Calculated properties

| Crystal | Space group | System | expt. | Functional | Remark | Result |
|---|---|---|---|---|---|---|
| TcO₃ | No. 221 | - | - | DFT (PBEsol) | - | bulk modulus 231 GPa |
| C15 Rh₂Sr | - | - | - | PET-OMat-S (machine-learned potential) | - | volume 19.5 Å³ per atom |
| C14 Laves phase NbFe2 | P63/mmc | +1% biaxial strain in the (0001) plane | - | RPBE | - | density of states within about 0.4 eV of the Fermi level 1.295 states/eV per atom; spin polarisation near the Fermi level -4.44 %; largest spin moment on one atom 1.763 μB |
| SnAs₂Se₄ | - | freestanding sheet | - | rev-vdW-DF2 | doubtful | electron affinity 5.28 eV |
| GeSi₅ | No. 119 | - | - | HSE06@PBE | - | calculated smallest direct gap 1.149 eV |
| Al2PAs | R3m | - | - | DFT-LDA | - | transverse speed of sound in a polycrystal 3.752 km/s; elastic Debye temperature 449.6 K |
| beta-Y₂Si₂O₇ | - | biaxial ε_∥ = -1%, (100) plane | - | DFT (r2SCAN) | - | energy relative to the unstrained cell 1.833 meV/atom; mean in-plane stress, positive in tension -2.002 GPa |
| Be₂RbBO₃F₂ | No. 155 | - | - | mBJ | - | hole mass (harmonic mean over directions) 3.640 m_e |
| rock-salt TaC | No. 225 | - | volume 11.04 Å³/atom (diffraction) | DFT (PBE) | - | volume 11.1 Å³ per atom |
| cubic ZrSrO₃ | No. 221 | - | - | rigid-ion Morse (force field) | - | energy relative to the Imma structure 16.94 meV/atom |
| ordered Li₀.₅Na₀.₅Cl₀.₅Br₀.₅ | No. 160 | biaxial ε_∥ = +3%, (0001) plane | - | GW (G₀W₀@PBE) | - | calculated band gap 7.02 eV |
| orthorhombic FeSe₂ | - | biaxial ε_∥ = +2%, (010) plane | - | DFT (r2SCAN) | without LO-TO splitting | highest zone-center phonon frequency 308 cm⁻¹ |